Simulation summary

Crystal; Symmetry; System; Functional; Volume [Å³ per atom]; experiment
Co9AgCu2; P-1, #2; (001) in-plane biaxial strain of -1.5%; PBEsol; 11.0; -
Zn2SiO4-V; Imma, #74; (100) in-plane biaxial strain of -3.6%; PBEsol; 9.6; unstrained Zn2SiO4 (Imma): volume 9.90 Å³/atom (diffraction)